cubic BP, -2% strain applied along the [110] axis; BLYP; energy relative to the unstrained structure 5.713 meV per atom; uniaxial stress (tension positive) -7.666 GPa
In₂N₄ScY [#10], +2.4% equibiaxial strain in (001); PET-OMat-S+D3(BJ) (machine-learned potential); energy relative to the unstrained structure 16.28 meV per atom; average in-plane normal stress (+ tensile, − compressive) 8.242 GPa
Cu₃Pt [#221], +2.4% equibiaxial strain in (001); HSE06; cell volume per atom 12.9 Å^3/atom
Si2TeS3 [C2]; GLLB-SC; hole effective mass (harmonic mean over directions) 1.652 m₀
Ga₂S₃Te₂ [#12]; r2SCAN+D3(BJ); highest Γ-point phonon frequency of the simulation cell 335.4 1/cm
BiYZr [#139], lattice fixed to that of ScZrBi; r2SCAN (remark: without LO-TO splitting); highest optical phonon frequency at Γ 219 1/cm
BaCaPdSr₂ [#123]; HSE06; calculated bandgap 0.00 eV
rock salt NZr, -3% strain applied along the [111] axis; PET-OMAD-S (machine-learned potential); cell volume per atom 11.7 Å^3/atom [experiment: unstrained NZr (Fm-3m): volume 11.99 Å³/atom (diffraction)]